Calculated properties

## SnP₂Se₃S₃ in No. 146
HSE06+D3 results
theoretical energy gap: 1.6 eV

## BaAg₂SnSe₄ in No. 23
DD-RSH-CAM with spin-orbit coupling results
theoretical energy gap: 1.4 eV
expt.: band gap 1.42 eV (298 K, diffuse reflectance)

## ZrNbNi₂Ga₂ in No. 189
DFT-r2SCAN results
theoretical energy gap: 0.0 eV

## tungsten trioxide in No. 221
DD-r2SCANH with spin-orbit coupling results
theoretical energy gap: 1.6 eV
expt.: WO3 (P21/c): band gap 2.72 eV

## La₃SbO₃F₃ in No. 166
r2SCAN+D4 results
theoretical energy gap: 1.6 eV

## NaDyS2 in R-3m
DFT-HSE06 results
remark: 4f levels left out
theoretical energy gap: 3.1 eV

## CuAu₃S₂ in No. 15
DFT-r2SCAN results
theoretical energy gap: 2.0 eV

## LaYOSe₂ in No. 11, start: r²SCAN
GW (G0W0 from r2SCAN) results
theoretical energy gap: 3.5 eV

## RbLuBeF6 in P21/m
DFT-HSE06 results
theoretical energy gap: 9.8 eV

## Na₃ScZrSe₅ in No. 8
vdW-DF3-opt2 results
theoretical energy gap: 0.7 eV

## strontium carbonate in No. 160
DFT-r2SCAN results
theoretical energy gap: 5.1 eV

## cubic perovskite CsYbF3 in Pm-3m
PBE0 results
theoretical energy gap: 2.6 eV

## Hg₃Te₂I₂ in No. 5
DFT-HSE06 results
theoretical energy gap: 2.3 eV
expt.: Hg3Te2I2 (C2/c): band gap 1.93 eV

## cesium magnesium iodide in No. 221
DFT-HSE06 results
theoretical energy gap: 2.2 eV
expt.: CsMgI3 (CsNiCl3 type, P63/mmc): band gap 4.8 eV (approximate value)

## LiCoSiO₄ in No. 74
TASK results
theoretical energy gap: 2.0 eV

## Th(SO₄)(TeO₃) in No. 14
DFT-HSE06 results
theoretical energy gap: 5.8 eV

## CsPbBiBr₆ in No. 149
DD-r2SCANH with spin-orbit coupling results
theoretical energy gap: 4.0 eV

## Ba₂BiO₃I in No. 4
r2SCAN+rVV10 results
theoretical energy gap: 4.0 eV

## MnFeCo₂ in No. 225
DFT-r2SCAN results
theoretical energy gap: 0.0 eV

## lanthanum tungsten nitride in No. 62
DFT-HSE06 results
theoretical energy gap: 0.0 eV
expt.: LaWN3 (R3c): band gap 1.2 eV (powder)

## Cs2MnSe2 in Ibam
DFT-HSE06 results
theoretical energy gap: 3.2 eV

## CsReCl₅ in No. 123
r2SCAN+rVV10 results
theoretical energy gap: 0.6 eV

## CaCo₄Be₂B₂ in No. 81
DFT-r2SCAN results
theoretical energy gap: 0.0 eV

## cotunnite-type SrH2 in Pnma
HSEsol results
theoretical energy gap: 3.9 eV